DFT results

With rigid-ion Morse (force field), we obtain for ZrGeO4 [Cmmm] (at 6 GPa) a mean atomic volume of 10.8 Å³ per atom. Experiment gives ZrGeO4 (I41/a) at ambient pressure a volume of 10.41 Å³/atom (diffraction).